tetragonal Rb4K2OTe2 in No. 139 by r²SCAN → average ε∞ 3.839, orientationally averaged refractive index in the long-wavelength limit 1.959
AlAsSiSe in P3m1 by rVV10 → atomic volume 24.6 Å³/atom
orthorhombic KGaO2 in No. 33 by HISS → calculated Eg 5.94 eV
tetragonal NiAgIn4 in No. 123, at 6 GPa by AM05 → calculated Eg 0.00 eV
trigonal GaAlNSb in No. 156 by r²SCAN → E_f -0.37 eV per atom
hexagonal SrAg2Al3 in No. 191, on the lattice of SrPd2Al3 by HSE → calculated Eg 0.00 eV
TiPdB in P-3m1 by GGA-PBEsol (remark: without LO-TO splitting) → top zone-centre optical mode 1025 cm-1
rhombohedral LiYSSe in No. 160 by TASK → calculated Eg 2.94 eV
rhombohedral ZrS2 in No. 166, +1% biaxial strain in the (0001) plane by rVV10 → lowest zone-center optical phonon frequency (negative if imaginary) 20.13 cm-1
orthorhombic La2CuAuZn4Ge2 in No. 38 by r²SCAN → unit-cell parameter a 6.015 angstrom, b 6.018 angstrom, c 10.75 angstrom, ρ 8.068 g/cm^3, avg. NN distance rNN 2.620 angstrom, mean Ge–neighbor distance (5 nearest neighbors) 2.596 angstrom
Sr2CrWO6 double perovskite in No. 87 by vdW-DF-cx → DOS within ~0.2 eV of EF 0.146 states/eV per atom, spin polarization ratio near the Fermi energy -100 %, largest single-site spin moment (m_max) 2.176 Bohr magnetons
tetragonal Ba3Sn2S7 in No. 139 by GGA-PBEsol (remark: without LO-TO splitting) → top zone-centre optical mode 349 cm-1
Pt, +1% biaxial strain in the (110) plane by WC → DOS within ~0.2 eV of EF 1.796 states/eV per atom, average electron speed at the Fermi level 4.291 10⁵ m/s, intraband plasma frequency ωp (isotropic average) 8.713 eV, orientation-averaged ρλ product 3.517 10⁻¹⁶ Ω m², ΔE vs. the undeformed cell 3.331 meV/atom, mean in-plane normal stress in the tension-positive convention 3.627 GPa [experiment: unstrained Pt (Fm-3m): plasma energy 5.15 eV (Drude fit by eye to infrared optical constants)]
cubic SrPbFeNbO6 in No. 216 by WC (remark: not the ground state; doubtful: it includes the strain energy of another functional's geometry) → E_f -2.12 eV per atom
tetragonal Ti4Ru3Al in No. 123 by HSE → DOS within ~0.2 eV of EF 0.439 states/eV per atom
rhombohedral MgCd5S6 in No. 146, on the lattice of MgCd5Se6 by r²SCAN → εs 10.7
hexagonal MoRu2 in No. 187 by r²SCAN → atomic volume 14.2 Å³/atom
ZnLa2N2 in I4/mmm by HSE → atomic volume 18.1 Å³/atom
rhombohedral ordered ZrGa0.5Al1.5 in No. 166 by HSE (remark: without LO-TO splitting) → top zone-centre optical mode 465 cm-1
CoPtGe in F-43m by PET-OMat-S (machine-learned potential) → K0 167 GPa
tetragonal BeCu2SiTe4 in No. 121 by LDA (remark: doubtful: it includes the strain energy of another functional's geometry) → E_f -0.10 eV per atom
tetragonal Zr3BC3 in No. 123 by WC → DOS within ~0.2 eV of EF 0.234 states/eV per atom
tetragonal ordered In0.75Ga0.25N in No. 121 by PBEsol+D3(BJ) (remark: doubtful: the gap is so narrow that the bands may be crossed or inverted) → calculated Eg 0.03 eV
rhombohedral AlBP2 in No. 160, +2.4% shear strain between [1-100] and [0001] by B3LYP → calculated min. direct gap 2.862 eV
tetragonal LiCuAl2Se4 in No. 121 by sX-LDA → atomic volume 21.3 Å³/atom
tetragonal RbMg4P2As in No. 123 by HSE → calculated min. direct gap 2.154 eV, mh* (harmonic average over directions) 0.839 mₑ
LaPtZn in P63/mmc by SevenNet-l3i5 (machine-learned potential) (remark: doubtful: it relaxed to a cell whose proportions differ from the given one's by over 8%) → lowest zone-center optical phonon frequency (negative if imaginary) 41.99 cm-1
triclinic Bi4O7 in No. 2 by r²SCAN → εs 34.9
orthorhombic HfNi2Si2 in No. 69 by PET-OMAD-S (machine-learned potential) → atomic volume 13.3 Å³/atom
hexagonal YAuGe in No. 186 by HSE → E_f -0.94 eV per atom
orthorhombic CaYIr2Ga in No. 44, +3% shear strain between [001] and [100] by r²SCAN → lowest zone-center optical phonon frequency (negative if imaginary) 87.51 cm-1
Ca4AgAs in P2/m by rVV10 → E_f -0.48 eV per atom